Calculated properties

formula & space group & theory & remark & result & experiment \\
\hline
YbPd2SiP & I4mm & r2SCAN & - & interband contribution to ε2 at 3 eV 8.4; interband contribution to ε2 at 5 eV 6.2 & - \\
ZrSnGe & Cmcm, #63 & r2SCAN & - & unscreened intraband plasma energy 3.09 eV; lowest principal unscreened plasma frequency 1.73 eV; lowest bulk plasmon energy 16.38 eV; solar-weighted absorptance of an optically thick sample 42 %; fraction of daylight transmitted by a 10-nm-thick film 14 %; width of the hyperbolic frequency range 0.00 eV & - \\
L10 PdAu & - & r2SCAN & - & formation enthalpy -0.1 eV atom⁻¹ & - \\
CsCl-type YbAg & - & r2SCAN & - & electronic DOS at the Fermi energy 1.02 per eV per atom & - \\
Na2CeUSe4 & P2/m & HSE06 & - & calculated lowest direct bandgap 1.17 eV & - \\
Zn9Ga2Al & P4/mmm, #123 & r2SCAN & - & CIE 1976 lightness 91; a* coordinate in CIELAB color space 6; CIELAB b* -2; C* 7 & - \\
post-perovskite CaRhO3 & - & r2SCAN & metallic, and in good metals electrons carry most of the heat & ratio of bulk modulus to shear modulus 2.07; longitudinal speed of sound 7.09 km s⁻¹; sound velocity vT (shear mode) 3.84 km s⁻¹; mean acoustic wave velocity 4.29 km s⁻¹; Debye temp. 573 K; theoretical minimum κL 1.7 W/(m K) & Debye temperature = 524 K (calorimetric, heat capacity) \\
Ce5Ta2O12 & C2/m, #12 & HSE06 & - & calculated lowest direct bandgap 1.66 eV & - \\
SrPd3Si2 & Imma, #74 & r2SCAN & - & calculated bandgap 0.0 eV & - \\
Rb2NbBr2Cl4 & I4/mmm & r2SCAN+rVV10 & - & formation enthalpy -1.8 eV atom⁻¹ & - \\
Pt5ZnBi & P4/mmm, #123 & r2SCAN & - & bulk modulus 179 GPa & - \\
Nb12MnAl3 & Pmmm, #47 & r2SCAN & - & Mn magnetic moment -3.11 Bohr magnetons & - \\